{"formula": "In₂CS", "sg": "R3m, No. 160", "case": "(112̄0) surface, 9.6 Å thick", "xc": "DFT (PBE)", "calculated smallest direct gap [eV]": 0.273}
{"formula": "BN", "sg": "P6̄m2, No. 187", "case": "two-dimensional (2D) nanosheet, 3-layer", "xc": "rVV10", "calculated smallest direct gap [eV]": 4.574, "expt.": "BN (hexagonal (layered), P63/mmc): smallest direct gap = 6.42 eV (film, 300 K, photocurrent excitation spectroscopy)"}
{"formula": "2H-InCuO₂", "case": "(112̄0) surface, 5.0 Å thick", "xc": "PBEsol+D3", "calculated smallest direct gap [eV]": 0.297}
{"formula": "Bi2BrI5", "sg": "Cm", "case": "sheet, 2 layers", "xc": "HSEsol", "calculated smallest direct gap [eV]": 3.083}
{"formula": "ZnMgO₂", "case": "thin film exposing the (112̄0) face, t_film ≈ 8 Å, surface ∥ parent {110}_cubic", "xc": "HSE06@PBE", "calculated smallest direct gap [eV]": 3.779}
{"formula": "Al₂PAs", "sg": "R3m, No. 160", "case": "(112̄0) surface, 3.9 Å thick", "xc": "DFT (PBEsol)", "calculated smallest direct gap [eV]": 2.172}
{"formula": "α-AgGaO2", "sg": "R-3m", "case": "(11-20) surface, 9.0 Å film", "xc": "GLLB-SC", "calculated smallest direct gap [eV]": 1.836, "expt.": "bulk AgGaO2 (β, cristobalite structure, Pna21): band gap = 2.18 eV"}
{"formula": "SnSi₂Ge₃", "sg": "I4̄m2, No. 119", "case": "(100) surface, 6.1 Å thick hydrogen-passivated film", "xc": "RPBE", "calculated smallest direct gap [eV]": 1.184}
{"formula": "Al₅As₄Sb", "sg": "R3m, No. 160", "case": "(112̄0) surface, 6.1 Å thick", "xc": "hybrid DFT (HSE06)", "remark": "doubtful: the step to a band edge, which was taken from another method's bands, may not hold here", "calculated smallest direct gap [eV]": 0.632}
{"formula": "γ-GaSe", "sg": "R3m", "case": "sheet, 4 layers", "xc": "DFT (r2SCAN)", "calculated smallest direct gap [eV]": 1.592, "expt.": "GaSe (R3m): band gap = 2.3 eV (film, doped, 3 layers, 77 K, Scanning tunnelling spectroscopy)"}
{"formula": "AlTaO4", "sg": "C2/m", "case": "(110) surface, 10.9 Å film", "xc": "PBE0@PBE", "calculated smallest direct gap [eV]": 6.487}
{"formula": "zinc-blende GaN", "sg": "F4̄3m, No. 216", "case": "(110) surface, 8.0 Å thick", "xc": "DFT (r2SCAN)", "calculated smallest direct gap [eV]": 1.847, "expt.": "bulk GaN (zincblende, F-43m): band gap = 3.3 eV (low temperature)"}
{"formula": "Ga4AlP5", "sg": "Imm2", "case": "(100) surface, 7.8 Å film", "xc": "DFT-LDA", "calculated smallest direct gap [eV]": 1.300}
{"formula": "Al₂Ga₂P₃As", "sg": "Cm, No. 8", "case": "(010) surface, 7.8 Å thick", "xc": "HSE06@PBE", "calculated smallest direct gap [eV]": 2.566}
{"formula": "Al₃GaAs₃Sb", "sg": "Cm, No. 8", "case": "(010) surface, 8.1 Å thick", "xc": "PBE0@PBE", "calculated smallest direct gap [eV]": 2.595}
{"formula": "GeSiN₂O", "sg": "P2₁, No. 4", "xc": "hybrid DFT (HSE06)", "calculated smallest direct gap [eV]": 5.481}
{"formula": "SiGe", "sg": "P3m1, No. 156", "case": "(112̄0) surface, 7.9 Å thick hydrogen-passivated film", "xc": "HSE06@PBE", "calculated smallest direct gap [eV]": 1.822}
{"formula": "CoP₂", "sg": "P2₁/c, No. 14", "case": "(010) surface, 11.1 Å thick", "xc": "DFT (PBEsol)", "remark": "doubtful: the gap is so narrow that the bands may be crossed or inverted", "calculated smallest direct gap [eV]": 0.325, "expt.": "bulk CoP2 (P21/c): band gap = 0.34 eV (powder, temperature dependence of resistivity)"}
{"formula": "Cs2SnI6", "sg": "Fm-3m", "case": "(111) surface, 7.0 Å film", "xc": "PBE0@PBE", "calculated smallest direct gap [eV]": 2.201}
{"formula": "Al₅P₂As₃", "sg": "Imm2, No. 44", "case": "(100) surface, 4.0 Å thick", "xc": "HSE06@PBE", "calculated smallest direct gap [eV]": 2.803}
{"formula": "InGaAlAs3", "sg": "Imm2", "case": "(010) surface, 6.2 Å film", "xc": "DFT (r2SCAN)", "calculated smallest direct gap [eV]": 1.054}
{"formula": "zinc-blende GaAs", "sg": "F4̄3m, No. 216", "case": "(110) surface, 4.0 Å thick", "xc": "HSE06@PBE", "calculated smallest direct gap [eV]": 2.402, "expt.": "bulk GaAs (cubic, F-43m): band gap = 1.42 eV (direct)"}
{"formula": "zinc-blende InP", "xc": "HSE06@PBE", "calculated smallest direct gap [eV]": 1.335, "expt.": "band gap = 1.35 eV (300 K)"}
{"formula": "GeSiO₄", "sg": "C222₁, No. 20", "case": "(110) surface, 14.9 Å thick", "xc": "PW91", "calculated smallest direct gap [eV]": 4.397}
{"formula": "InSc₅N₆", "sg": "C2/m, No. 12", "case": "(100) surface, 14.3 Å thick", "xc": "DFT (PBE)", "remark": "doubtful: the gap is so narrow that the bands may be crossed or inverted", "calculated smallest direct gap [eV]": 0.144}
{"formula": "IrSbS", "sg": "Pmn2₁, No. 31", "case": "(100) surface, 3.8 Å thick", "xc": "revPBE", "calculated smallest direct gap [eV]": 0.660}
{"formula": "chalcostibite CuSbS₂", "sg": "Pnma, No. 62", "case": "(100) surface, 6.0 Å thick", "xc": "hybrid DFT (HSE06)", "remark": "doubtful: the step to a band edge, which was taken from another method's bands, may not hold here", "calculated smallest direct gap [eV]": 0.845, "expt.": "bulk CuSbS2 (orthorhombic chalcostibite, Pnma): smallest direct gap = 1.41 eV (powder, UV-VIS-NIR diffuse reflectance)"}
{"formula": "vacancy-ordered double perovskite Rb2SnCl6", "sg": "Fm-3m", "xc": "PBE0@PBE", "calculated smallest direct gap [eV]": 4.625, "expt.": "optical gap = 4.42 eV (powder, diffuse reflectance)"}
{"formula": "m-HfO₂", "case": "(010) surface, 10.4 Å thick", "xc": "HSE06@PBE", "calculated smallest direct gap [eV]": 3.310, "expt.": "bulk HfO2 (monoclinic, P21/c): smallest direct gap = 5.61 eV (powder, 300 K, diffuse reflectance)"}
{"formula": "NbGaO₄", "sg": "I4̄m2, No. 119", "case": "(100) surface, 3.8 Å thick", "xc": "DFT (PBEsol)", "calculated smallest direct gap [eV]": 4.122}
{"formula": "NbTaSc₂O₈", "sg": "Immm, No. 71", "case": "(001) surface, 3.4 Å thick", "xc": "RPBE", "calculated smallest direct gap [eV]": 2.310}
{"formula": "WTeS", "sg": "C2/m, No. 12", "case": "two-dimensional (2D) nanosheet, 1-layer", "xc": "PBE+D3(BJ)", "calculated smallest direct gap [eV]": 1.441}